Computed values

Q: What does LDA give for B1 SiC?
A: The electronic density of states near the Fermi level (within about 0.2 eV) is 0.153 states/eV per atom and the average v_F is 5.082 10⁵ m/s.

Q: What does PBE+U give for Sr4Mg3MnF16 (Cm)?
A: The maximum atom-resolved spin moment is 4.670 μ_B.

Q: What does GGA-PBEsol give for InAl2GaPAs3 (Pm) (+0.5% (001) biaxial strain)?
A: The atomic volume is 23.5 A^3/atom.

Q: What does MACE-MPA-0 (machine-learned potential) give for Fe3Pt4Ni5 (Pmmm) (+2.4% uniaxial strain along [001], other dimensions held)?
A: The strain energy per atom is 6.746 meV per atom and the uniaxial stress (tension positive) is 6.777 GPa.

When PtTe2 (P-3m1) is measured, the volume is 24.43 Å³/atom (diffraction).
Q: What does revPBE give for 1T-PtTe2?
A: The atomic volume is 27.5 A^3/atom.

Task: estimate the GGA-PBE result for CuAu-I ordered In0.5Ga0.5As (P-4m2).
Answer: density ρ 5.212 g cm⁻³, mean NN distance 2.555 Å, lattice parameter a 4.215 Å, length of lattice vector c 5.997 Å and average As-site bond length (4 nearest neighbors) 2.588 Å

Experiment gives Al (Fm-3m) a shear modulus of 26.5 GPa (isotropic-solid value), a Young's modulus of 70 GPa (fcc), a Poisson's ratio of 0.35 (293 K) and a longitudinal speed of sound of 6.42 km/s (polycrystal, 295 K).
Q: What does r²SCAN give for fcc Al?
A: The electronic density of states near the Fermi level (within about 0.2 eV) is 0.356 states/eV per atom, the Hill shear modulus is 44.82 GPa, the VRH-averaged elastic modulus E is 115.9 GPa, the ΔE relative to P63/mmc is -17.94 meV per atom, the Poisson's ratio ν_H in the Hill approximation is 0.293 and the longitudinal wave velocity of the polycrystalline aggregate is 7.363 km s⁻¹.

Q: What does r²SCAN give for Cu2CdHfO4 (P-3m1)?
A: The atomic volume is 14.0 A^3/atom.